HZO (P$\bar{4}$m2, tetragonal), neutral Hf vacancy ($\mathrm{V_{Hf}}$), 24-atom supercell, referenced to the pure elements / GGA-PBE / formation energy 16.16 eV
Ni$_{2}$GeSi(100) (P2$_{1}$, monoclinic), t$_{film}$ = 4.6 Å / SevenNet-0 (machine-learned potential) / γ$_{surf}$ 0.48 J m⁻²
Mo$_{3}$VS$_{2}$Te$_{6}$ (Pmm2, orthorhombic), Bi-for-Te substitution ($\mathrm{Bi_{Te}}$) (next to 2 Mo and 1 V), Bi doping level: 8.33% / rev-vdW-DF2 (remark: doubtful: the average over energy may be far from the value at the Fermi level itself, and can even change the other way) / D(E) averaged from about 0.4 eV below to about 0.4 eV above E$_{F}$ 0.358 states/eV per atom
Al3InGaAs5 (Pm) / r²SCAN / mass density 4.454 g/cm^3 / mean NN distance 2.466 Å / length of lattice vector a 7.046 Å / b lattice parameter 4.078 Å / unit cell dimension c 16.77 Å / ∠(a, c) of the conventional cell 98.00 deg
CdZn3S2Se2 (P3m1), (11-20) surface, 10.0 Å film / PBE0@PBE / calculated band-gap energy 3.31 eV
ZrCl3 (P63/mcm), W substituting for Zr, 1 in 6 / TPSS (remark: doubtful: it includes the strain energy of another functional's geometry) / substitution energy E$_{sub}$ 5.05 eV
Ti$_{2}$Co$_{3}$Al$_{3}$ (R3m, rhombohedral) / EAM (force field) / lowest zone-center optical phonon frequency (negative if imaginary) 48.66 cm⁻¹
NaMo$_{3}$Se$_{3}$(0001) (P6$_{3}$/m, hexagonal), t$_{film}$ = 4.5 Å / GGA-PBEsol (remark: doubtful) / workfunction 4.30 eV
HfPdSi (Pnma) / PET-MAD-S 1.6 (machine-learned potential) / cell volume per atom 16.0 A^3/atom [observed: volume = 16.05 Å³/atom (diffraction)]
InGaP$_{2}$(110) (Pmn2$_{1}$, orthorhombic), t$_{film}$ = 7.1 Å / PBE0@PBE / calculated band-gap energy 2.16 eV [observed: bulk InGaP2 (phase not stated): band gap = 1.8 eV]
Ti2Mo2CN (I-4m2), (100) surface, 8.4 Å film / r2SCAN+rVV10 (remark: doubtful: it includes the strain energy of another functional's geometry) / γ$_{surf}$ 2.26 J m⁻²
Zr4TiC5 (C2/m) / GGA-PBEsol (remark: doubtful) / D(E) averaged from about 0.4 eV below to about 0.4 eV above E$_{F}$ 0.150 states/eV per atom
CdCl2 (R-3m) / PBE+D3(BJ) / length of lattice vector a 3.848 Å / unit cell dimension c 17.44 Å / mass density 4.083 g/cm^3 / mean NN distance 2.648 Å / average spacing between adjacent layers 5.814 Å [observed: a = 3.854, c = 17.46 Å (hexagonal), density = 4.047 g/cm³ (298 K, specific gravity)]
Ge$_{3}$Si$_{3}$C$_{2}$ (P3m1, trigonal) / GFN1-xTB (tight binding) / D(E) averaged from about 0.4 eV below to about 0.4 eV above E$_{F}$ 0.204 states/eV per atom
MnNi$_{2}$Si (Fm$\bar{3}$m, cubic), neutral Mn vacancy ($\mathrm{V_{Mn}}$), periodic cell with 32 atoms / GGA-PBEsol / mean outward relaxation of the nearest neighbours around the defect -0.104 Å / largest host-atom relaxation distance 0.104 Å
TiVSe$_{2}$Te$_{2}$ (Pm, monoclinic), 2D slab, number of layers: 2 / LDA / magnetic moment per atom 0.16 Bohr magnetons per atom
wurtzite zinc sulfide(10$\bar{1}$0) (P6$_{3}$mc, hexagonal), t$_{film}$ = 10.0 Å / r²SCAN / electron affinity (EA) 3.55 eV [observed: ZnS (phase not stated): electron affinity = 3.9 eV (300 K)]
Ga$_{2}$AlPAs$_{2}$(010) (Cm, monoclinic), t$_{film}$ = 5.9 Å / HSE06@PBE / valence band maximum below the vacuum level 5.69 eV
SnGeO$_{4}$(100) (P$\bar{4}$2$_{1}$m, tetragonal), t$_{film}$ = 4.6 Å / GGA-PBE / electron affinity (EA) 5.70 eV
CaMgRb$_{2}$F$_{6}$ (Fm$\bar{3}$m, cubic) / GGA-PBEsol (remark: doubtful) / harmonic mean of the directional hole effective masses 3.323 m_0
Re$_{18}$SeN$_{5}$ (P2, monoclinic), intermediate defect pair / PET-MAD-S 1.6 (machine-learned potential) / E$_{int}$ of the pair (< 0 for attraction) -0.532 eV
TaSiAs (P4/nmm, tetragonal), Zr-for-Ta substitution ($\mathrm{Zr_{Ta}}$), Zr doping level: 25% / r²SCAN / D(E) averaged from about 0.4 eV below to about 0.4 eV above E$_{F}$ 0.234 states/eV per atom
Ge$_{2}$AsP (Cm, monoclinic), 2D slab, layer number N = 1 / PBE0@PBE / calculated minimum direct energy gap 2.898 eV
NiS (P42/mmc), (101) surface, 14.2 Å film / GGA-PBEsol / γ$_{surf}$ 0.65 J m⁻²